Formula & Symmetry & Case & Method & Result & measured \\
\hline
TaSi3C2Ge2 & Cmm2 & at 5 GPa & r2SCAN meta-GGA & a 6.621 Å; lattice constant b 7.457 Å; cell parameter along the c axis 4.737 Å; theoretical density 6.170 g cm⁻³; mean nearest-neighbour distance 2.031 Å; ⟨dNN⟩ (Ta site, 4-fold coordination) 2.385 Å & - \\
PtFeCo3Ni3 & P4mm, No. 99 & under biaxial strain of -1.5% in the (001) plane & DFT (PBE) & a 3.540 Å; cell parameter along the c axis 7.359 Å; theoretical density 10.87 g cm⁻³; mean nearest-neighbour distance 2.501 Å; minimum first-shell coordination distance d_min of Ni 2.497 Å; longest Ni–neighbour distance in the first coordination sphere 2.620 Å & - \\
Nb4V2Si5 & Ibam & - & DFT (PBE) & a 7.887 Å; lattice constant b 16.49 Å; cell parameter along the c axis 5.022 Å & - \\
In2Ga2AlAs5 & Cm, No. 8 & - & r2SCAN meta-GGA & a 21.52 Å; lattice constant b 4.126 Å; cell parameter along the c axis 5.832 Å; theoretical density 5.133 g cm⁻³; mean nearest-neighbour distance 2.486 Å; conventional unit cell angle β 105.7 ° & - \\
Cd6SSe5 & P3m1 & - & DFT (PBEsol) & a 4.271 Å; cell parameter along the c axis 20.92 Å; theoretical density 5.534 g cm⁻³; mean nearest-neighbour distance 2.603 Å & - \\
Zr3Co2Ga6 & Pmmn & - & DFT (PBE) & a 5.400 Å; lattice constant b 8.654 Å; cell parameter along the c axis 7.669 Å & - \\
Ag2InSn & Cmmm, No. 65 & under biaxial strain of -2% in the (010) plane & r2SCAN meta-GGA & a 6.057 Å; lattice constant b 8.827 Å; cell parameter along the c axis 3.092 Å; theoretical density 9.027 g cm⁻³; mean nearest-neighbour distance 3.028 Å; minimum first-shell coordination distance d_min of Sn 3.028 Å & - \\
Ti2NF2Cl & Pmmm & - & DFT (PBEsol) & a 3.035 Å; lattice constant b 3.897 Å; cell parameter along the c axis 6.715 Å; theoretical density 3.831 g cm⁻³; mean nearest-neighbour distance 2.068 Å & - \\
SbGaS3 & R3c & at 0.5 GPa & DFT (PBEsol) & a 6.628 Å; cell parameter along the c axis 16.86 Å; theoretical density 4.470 g cm⁻³; mean nearest-neighbour distance 2.416 Å & - \\
MgZnGeO4 & I212121, No. 24 & under uniaxial strain of -1.2% in the [010] direction & DFT (PBE) & a 6.803 Å; lattice constant b 7.053 Å; cell parameter along the c axis 7.310 Å; theoretical density 4.286 g cm⁻³; mean nearest-neighbour distance 1.840 Å; minimum first-shell coordination distance d_min of Mg 1.983 Å & - \\
LaNi3 & R-3m, No. 166 & - & DFT (PBEsol) & a 4.967 Å; cell parameter along the c axis 24.63 Å; theoretical density 8.946 g cm⁻³; mean nearest-neighbour distance 2.553 Å; minimum first-shell coordination distance d_min of La 2.857 Å; longest La–neighbour distance in the first coordination sphere 3.404 Å & a = 5.086, c = 25.01 Å (diffraction) \\
SnGeSeTe & P4mm, No. 99 & - & DFT (PBEsol) & a 4.187 Å; cell parameter along the c axis 6.151 Å; theoretical density 6.129 g cm⁻³; mean nearest-neighbour distance 2.771 Å; minimum first-shell coordination distance d_min of Te 2.982 Å; longest Te–neighbour distance in the first coordination sphere 3.132 Å & - \\
RbBa4Sb3O & I4/mcm, No. 140 & - & DFT (PBE) & a 9.054 Å; cell parameter along the c axis 16.66 Å; theoretical density 4.942 g cm⁻³; mean nearest-neighbour distance 2.886 Å; minimum first-shell coordination distance d_min of O 2.546 Å; longest O–neighbour distance in the first coordination sphere 2.546 Å & a = 8.937 Å (X-ray diffraction) \\
sinoite (Si2N2O) & - & - & DFT (PBEsol) & a 8.931 Å; lattice constant b 5.521 Å; cell parameter along the c axis 4.868 Å; theoretical density 2.773 g cm⁻³; mean nearest-neighbour distance 1.671 Å; minimum first-shell coordination distance d_min of N 1.727 Å & a = 8.891, b = 5.478, c = 4.83 Å (diffraction, on the paper's own axes), density = 2.81 g/cm³ (orthorhombic, theoretical density) \\
GeZrO3 & I4/m, No. 87 & pressurized to 0.5 GPa & DFT (PBE) & a 13.05 Å; cell parameter along the c axis 3.903 Å; theoretical density 4.236 g cm⁻³; mean nearest-neighbour distance 1.929 Å & - \\
TaTi3Si3Ge & Pmm2, No. 25 & under biaxial strain of +1.2% in the (001) plane & DFT (PBEsol) & a 3.619 Å; lattice constant b 4.474 Å; cell parameter along the c axis 7.421 Å; theoretical density 6.654 g cm⁻³; mean nearest-neighbour distance 2.574 Å; minimum first-shell coordination distance d_min of Si 2.552 Å & - \\